Computed values

At the DFT (PBEsol) level, NaCl-type CdSe shows a volume per atom of 22.4 Å³ per atom. As measured, CdSe (P63mc) has a volume of 28.05 Å³/atom (diffraction). According to PBE+D3, monoclinic GeN4Si2 (010) (space group P2_1/m) (5.9 Å thin film) (remark: doubtful: it includes the strain energy of another functional's geometry) has a surface energy σ of 2.53 J/m2. According to DFT (PBEsol), a two-dimensional crystal of Bi2MnTe4 has an ionization potential of 4.65 eV. At the RPBE level, monoclinic Al4BaGe2Si2Zr (space group P2/m) (remark: doubtful: it includes the strain energy of another functional's geometry) shows an enthalpy of formation of -0.17 eV per atom. According to DFT (PBEsol), neutral Na_Nb in rhombohedral Na2NbO6Ta (space group R-3) (40-atom host supercell, chemical potentials taken from the elemental phases) has an E_f of 13.73 eV. According to PET-OMat-S (machine-learned potential), In2Ga2AlP5 (space group Cm) has a lowest zone-centre optic mode frequency (negative when imaginary) of 61.75 cm⁻¹. According to DFT (PBE), tetragonal NbP (100) (space group I4_1md) (6.7 Å thin film) has a surface energy σ of 2.58 J/m2. According to rev-vdW-DF2, Ge_Sb in tetragonal O2SbTl (space group P4mm) ((001) biaxial strain ε_∥ = -2.25% (ordered-cell indexing), 1 of 8 sublattice sites) has a lattice parameter along the a axis of 3.715 Å, a lattice parameter c of 5.277 Å, a doped-site bond distance d_avg, averaged over the 4 nearest neighbours of 1.987 Å and a lattice volume change on a per-atom basis of -2.197 %. According to rev-vdW-DF2, cubic Ge3Mn8Ru4Si (space group P-43m) (remark: doubtful: the average over energy may be far from the value at the Fermi level itself, and can even change the other way) has a spin polarization near E_F of 72.04 %. According to rev-vdW-DF2, orthorhombic SiP (space group Cmc21) has a hole effective mass m_h* harmonically averaged over directions of 0.714 m_e. At the DFT (r2SCAN) level, NbMo (space group P2/m) shows a near-Fermi-level density of states (DOS, window half-width ≈ 0.2 eV) of 0.585 states/eV per atom. According to DFT (LDA), rhombohedral Hg2SSe2TeZn2 (11-20) (space group R3m) (4.3 Å thin film) (remark: doubtful: it includes the strain energy of another functional's geometry) has a surface energy σ of 0.24 J/m2. According to PET-OMat-S+D3(BJ) (machine-learned potential), trigonal Hf2S3Se3Zr (space group P3m1) has a C44 of 15.14 GPa and a Hill-averaged Poisson ratio of 0.223. At the DFT (PBEsol) level, neutral O_i in tetragonal Hf2O8TiZr (space group I-42m) (24-atom host supercell, chemical potentials taken from the elemental phases) shows an E_f of 1.69 eV. At the DFT (PBE) level, monoclinic Cd3Se2Te2Zn (space group Cm) shows a lowest zone-centre optic mode frequency (negative when imaginary) of 30.67 cm⁻¹. According to DFT (r2SCAN), tetragonal Ga2InSb3 (100) (space group I-4m2) (8.9 Å thin film) has an E_vac − E_CBM of 3.99 eV. According to DFT (PBEsol), hexagonal AlO6ScY2 (11-20) (space group P-6m2) (7.0 Å thin film) has an E_vac − E_CBM of 1.93 eV. According to DFT (PBEsol), orthorhombic BrHOPb (100) (space group Pnma) (3.6 Å thin film) has an E_vac − E_CBM of 3.35 eV. According to DFT (PBEsol), Ru3Rh (space group Cmcm) has a near-Fermi-level density of states (DOS, window half-width ≈ 0.2 eV) of 1.052 states/eV per atom. At the DFT (r2SCAN) level, orthorhombic CrMoO12W2 (space group Imm2) (remark: doubtful: the cell and its end members may not have kept one structure) shows an energy of mixing ΔE_mix (reference states: WMoO6 and WCrO6, both in space group Imma) of 5.504 meV/atom. At the GLLB-SC level, triclinic Mg3N8Si4Zn (space group P1) shows a hole effective mass m_h* harmonically averaged over directions of 1.464 m_e. At the DFT (PBE) level, alpha-Sn (111) (slab thickness 11.5 Å, H-passivated) shows a nucleus-to-nucleus film thickness excluding hydrogen atoms of 8.482 Å and a minimum pair distance r_min (H atoms omitted) of 2.861 Å. At the rigid-ion Morse (force field) level, monoclinic Mg3O4Zn (010) (space group C2/m) (6.0 Å thin film) shows a surface energy σ of 1.98 J/m2. At the PBE+D3(BJ) level, a sheet of Bi2BrI5 (space group Cm) (1 layer) shows a mean NN distance of 3.022 Å, a thickness between the outermost atoms of 3.700 Å, a lattice parameter along the a axis of 7.522 Å and a unit cell dimension b of 12.89 Å.